Within CHGNet 0.3.0 (machine-learned potential), Cu in I4/mmm is found to have an average volume per atom of 12 Å³/atom. In the lab, Cu (Fm-3m) shows a volume of 11.60 Å³/atom (diffraction).
TlGeSbBr6 in P312 was studied in HSE06, where its average volume per atom equals 37 Å³/atom.
PdAuSb4 in P4/mmm was studied in MS-B86bl, where its average volume per atom equals 25 Å³/atom.
Within HSE06, KCu4S3 in P4/mmm (ε_biax = -1% in the (001) plane) is found to have an average volume per atom of 18 Å³/atom.
Within SevenNet-l3i5 (machine-learned potential), Sr3TiFe2O9 in P4/mmm is found to have an average volume per atom of 12 Å³/atom.
Pd7Li3 in C2/m was studied in PBEsol, where its average volume per atom equals 14 Å³/atom.
Mg2CoSn in P63/mmc was studied in PBEsol, where its average volume per atom equals 18 Å³/atom.
Within HSE06+D3, α-HgS (ε_biax = -0.75% in the (11-20) plane) is found to have an average volume per atom of 25 Å³/atom. When unstrained HgS (P3221) is measured, the volume is 23.55 Å³/atom (diffraction).
Within PET-OMat-S (machine-learned potential), PdPt6Sn4 in P3m1 is found to have an average volume per atom of 18 Å³/atom.
AlB3N3As in P-6m2 was studied in rev-vdW-DF2, where its average volume per atom equals 15 Å³/atom.
Within SevenNet-0 (machine-learned potential), Ni3PO7 in R3m (remark: not the ground state) is found to have an average volume per atom of 11 Å³/atom.
Pt5Ag in P-62m was studied in HSE06, where its average volume per atom equals 16 Å³/atom.
Within HSE06+D3, C8H8O2Te2 in P-1 is found to have an average volume per atom of 12 Å³/atom.
LuFeNO in P4/mmm (FM configuration) was studied in r2SCAN, where its average volume per atom equals 12 Å³/atom.
Within HSE06, Ti4NiAg in P4/mmm (+1% biaxial strain in the (110) plane) is found to have an average volume per atom of 16 Å³/atom.
Within MACE-MPA-0 (machine-learned potential), MnSbS2Br in C2/m (ε_biax = -3% in the (001) plane) is found to have an average volume per atom of 23 Å³/atom. Measurements on unstrained MnSbS2Br (C2/m) find a volume of 23.38 Å³/atom (diffraction).
Ca2FeN2 in C2/m was studied in HSE06 (remark: not the ground state; doubtful), where its average volume per atom equals 16 Å³/atom.
Within r2SCAN+D3(BJ)-ATM, Ti9O17 in P-1 is found to have an average volume per atom of 10 Å³/atom. Experiment gives it a volume of 10.53 Å³/atom (diffraction).
Within PET-OMat-S (machine-learned potential), C15 YbPt2 is found to have an average volume per atom of 18 Å³/atom. In the lab, YbPt2 (Fd-3m) shows a volume of 16.75 Å³/atom (diffraction).
Within r2SCAN, Na2CaHfTe4 in P2/m (ε_biax = +2% in the (010) plane) is found to have an average volume per atom of 32 Å³/atom.
Within r2SCAN, MoCo5 in Cmmm is found to have an average volume per atom of 11 Å³/atom.
LuHBrI in P3m1 was studied in HSE06+D3, where its average volume per atom equals 24 Å³/atom.
Within PBEsol, CsTlRuF6 in F-43m is found to have an average volume per atom of 19 Å³/atom.
Ir2Co4PtGeSi4 in I4mm was studied in MACE-MPA-0 (machine-learned potential), where its average volume per atom equals 12 Å³/atom.